Calculated properties

| Crystal | Space group | Case | Method | Remark | Result | observed |
|---|---|---|---|---|---|---|
| Al₂PAs | R3m | biaxially strained by +2.25% in the (11-20) plane | HSE06@PBE | - | calculated minimum direct band gap 2.692 eV | - |
| Na₂Rb₃Br₅ | I4/mmm | (001) biaxial strain, ε∥ = +4.5%, ε⊥ = 0 | RPBE | - | me* 0.43 m_e | - |
| AlYO₃ | R32 | - | B3LYP | - | calculated minimum direct band gap 6.329 eV | - |
| Sr2Ag2AsSb | P-6m2 | - | DFT-PBEsol | - | enthalpy of formation -0.78 eV/atom | - |
| Al₂InYO₆ | R32 | - | HSE06@PBE | - | calculated band gap 3.95 eV | - |
| fluorite-type CrO2 | Fm-3m | - | MACE-MPA-0 (machine-learned potential) | - | V/N 9.6 A^3/atom | CrO2 (P42/mnm): volume 9.50 Å³/atom (diffraction) |
| AlC2N | Pmm2 | - | revPBE | - | calculated band gap 0.00 eV | - |
| hcp Li | P63/mmc | - | RPBE | doubtful | average DOS within approximately ±0.2 eV of the Fermi level 0.480 states/eV per atom; mean Fermi speed 7.704 10⁵ m/s | - |
| AlGaO₃ | R-3 | at 4.5 gigapascals | HSE06@PBE | - | calculated minimum direct band gap 6.181 eV | AlGaO3 (alloy, R-3c): band gap 6.45 eV (film, XPS energy-loss onset) |
| Ti₂SnSrO₆ | P4/mmm | - | DFT-PBE | - | unit-cell parameter a 3.944 Å; c-axis lattice parameter 7.893 Å; theoretical density 5.384 g/cm³; mean nearest-neighbor separation 2.133 Å | - |
| cubic SrTiO3 | Pm-3m | +1.5% biaxial strain in the (001) plane | AM05 | doubtful | hole conductivity effective mass (directional harmonic mean) 1.175 m_e | - |
| Sn₂GeSi₃N₈ | Pm | (001) biaxial strain, ε∥ = -3%, ε⊥ = 0 | DFT-PBE | - | calculated band gap 2.35 eV | - |
| Al₃GaN₄ | Pm | biaxially strained by -1% in the (010) plane | DFT-PBEsol | - | V/N 10.6 A^3/atom | - |
| GeTaCSn | Pmm2 | - | DFT-PBEsol | - | average DOS within approximately ±0.2 eV of the Fermi level 0.507 states/eV per atom; mean Fermi speed 4.731 10⁵ m/s | - |
| FeCd₂AgO₄ | P2/m | - | PBE+D2 | - | magnetic moment per atom 0.54 μB per atom | - |
| C15 Pt₂Ca | Fd-3m | - | RPBE | - | average DOS within approximately ±0.2 eV of the Fermi level 0.701 states/eV per atom | - |